How well do first-principles methods describe ErRh3B (Pm-3m)?

Volume: calculated: DFT (r2SCAN) 14.32 Å³/atom | expt.: 14.34 Å³/atom (diffraction)